How well do first-principles methods describe NdOs4B4 (P42/n)?

Volume
- lab: 12.71 Å³/atom (diffraction)
- calculated, r2SCAN: 12.77 Å³/atom
- calculated, r²SCAN+rVV10: 12.69 Å³/atom
- calculated, PBE: 12.92 Å³/atom